EAM (force field) predicts that Ti3Pt2CuAl6 [Imm2] (+1% biaxial strain in the (010) plane) has a volume per atom of 16.0 Å³ per atom.
optB86b-vdW predicts that D023 HfAl3 has a volume per atom of 17.0 Å³ per atom.
MACE-MPA-0 (machine-learned potential) gives GaInAs2 [F-43m] a volume per atom of 26.8 Å³ per atom.
Experiment gives CdCl2 (R-3m) a volume of 24.94 Å³/atom (diffraction). PET-OMAD-S+D3(BJ) (machine-learned potential) predicts that CdCl2 [P-4m2] has a volume per atom of 26.5 Å³ per atom.